DFT results

In2W3O12 (Pbcn) by GW (G0W0 from r2SCAN) → calculated Eg^dir 7.166 eV
CdHg4PbTe8Zn2 (Cm) by HSE06 → calculated Eg^dir 0.699 eV
ordered HgSn0.5Si0.5P2 (I-4) by PBE0 → calculated Eg^dir 1.821 eV
AuAgCl6 (gold silver chloride) (P312), external pressure of 1.5 GPa by MS1 → calculated Eg^dir 0.620 eV
ordered Hg0.2Mg0.8Se0.4Te0.6 (R3m), -1.6% uniaxial deformation along [11-20] by GW (G0W0 from r2SCAN) → calculated Eg^dir 1.755 eV
HfTe2 (hafnium telluride) (P6_3mc), under biaxial strain of +1.6% in the (0001) plane by HSE06+D3(BJ) → calculated Eg^dir 1.135 eV
YLu2TaO7 (yttrium lutetium tantalum oxide) (Cmcm), under biaxial strain of +0.75% in the (001) plane by HSE06 → calculated Eg^dir 5.028 eV, strain energy 1.316 meV atom⁻¹, avg. in-plane stress (+ = tension) 2.263 GPa
Al3BNP3 (Cm), +1% biaxial strain in the (010) plane by revM06 → calculated Eg^dir 2.266 eV, median optical excitation energy 7.317 eV
C2Ge3PbSi14 (Pm), under biaxial strain of +1% in the (100) plane by HSE06 → calculated Eg^dir 0.178 eV
Sc2O3 (scandium oxide) (Pbcn), fixed In2O3 cell by PBEsol → calculated Eg^dir 3.470 eV [experimental value: unstrained Sc2O3 (cubic, Ia-3): band gap = 6.0 eV]
Ba2HgSbBi (Cmc21), -1.5% biaxial strain in the (001) plane by HSE06 → calculated Eg^dir 0.264 eV
O2Pb2Se2Zr (I4/mmm) by DD-RSH-CAM+SOC → calculated Eg^dir 1.600 eV
BeCdHgSe3 (beryllium cadmium mercury selenide) (P3m1), fixed BeCdHgS3 cell by M06-2X → calculated Eg^dir 4.146 eV
O1-NiO2 (P-3m1), P-3m1 starting geometry by HSE06 → calculated Eg^dir 2.537 eV
UBi2O6 (uranium bismuth oxide) (P-3m1) by r²SCAN → calculated Eg^dir 2.019 eV
brookite TiO2 (Pbca), +5.4% shear strain between [001] and [100] by RS-DDH → calculated Eg^dir 3.694 eV [experimental value: unstrained TiO2 (brookite, Pbca): band gap = 3.2 eV]
AgGaTe2 (I-42d) by MN15 → calculated Eg^dir 2.219 eV [experimental value: band gap = 1.32 eV (chalcopyrite, 300 K)]
Sr2SnO4 (strontium tin oxide) (P2_1/c), -0.8% uniaxial deformation along [010] by optB88-vdW → calculated Eg^dir 2.553 eV [experimental value: unstrained Sr2SnO4 (Cmce): optical gap = 4.6 eV (roughly, at an unstated temperature, by optical absorption)]
Fr2TeCl6 (Fm-3m), +2.4% biaxial strain in the (110) plane, other dimensions held by HSE06 → calculated Eg^dir 3.765 eV, median optical excitation energy 8.894 eV
C10H10Au2Cl2N2O2 (P-1) by B1WC → calculated Eg^dir 3.280 eV
La4AlGa3O12 (P-1) by HSE06 → calculated Eg^dir 5.914 eV, G_VRH 95.63 GPa, VRH Young's modulus 243.6 GPa, Voigt-Reuss-Hill Poisson ratio ν_VRH 0.274, vL (polycrystal) 6.586 km s⁻¹, transverse elastic wave velocity in the polycrystal 3.676 km s⁻¹
ordered In0.6Al0.4P0.6Sb0.4 (Imm2), +1% uniaxial deformation along [100] by GW (G0W0 from HSE06) → calculated Eg^dir 1.288 eV
ordered Cs2AgP0.5As0.5 (Amm2), under biaxial strain of -1.6% in the (100) plane by PBEsol → calculated Eg^dir 0.892 eV
La2STe2 (R-3m) by PBE0-1/3 → calculated Eg^dir 2.984 eV
ordered Mg0.8Zn0.2S (R-3m) by MN15 → calculated Eg^dir 5.301 eV, median optical excitation energy 9.662 eV
CaNO2Ta (P4mm) by HISS+SOC → calculated Eg^dir 4.131 eV, G_VRH 58.66 GPa, VRH Young's modulus 150.2 GPa, elastic stiffness coefficient c11 345.9 GPa, elastic stiffness coefficient c12 78.99 GPa, elastic stiffness coefficient c13 110.1 GPa [experimental value: CaNO2Ta (perovskite, Pnma): optical gap = 2.4 eV (powder, 298 K, diffuse reflectance onset)]
GeSi5 (P-3m1) by HSE06@PBE → calculated Eg^dir 1.744 eV
SSeW (Pm), +1.5% uniaxial deformation along [001] by r2SCAN+rVV10 → calculated Eg^dir 1.376 eV [experimental value: SSeW (alloy, P63/mmc): optical gap = 1.77 eV (1 layer, micro-photoluminescence peak)]
C10H14MgN4O8 (P-1) by CAM-B3LYP → calculated Eg^dir 8.079 eV
orthorhombic-I ZrO2 (Pbca), +1.5% shear strain between [010] and [001] by evGW@r2SCAN → calculated Eg^dir 5.821 eV [experimental value: unstrained ZrO2 (monoclinic, P21/c): smallest direct gap = 5.3 eV (electron energy loss spectroscopy)]
ordered Mg0.5Cd0.5Te (P-4m2) by WC → calculated Eg^dir 1.376 eV
CuIn2PSe2 (I-4m2) by rMGGAC (remark: doubtful: the run may have ended in a false, metastable or unconverged electronic or spin state) → calculated Eg^dir 0.506 eV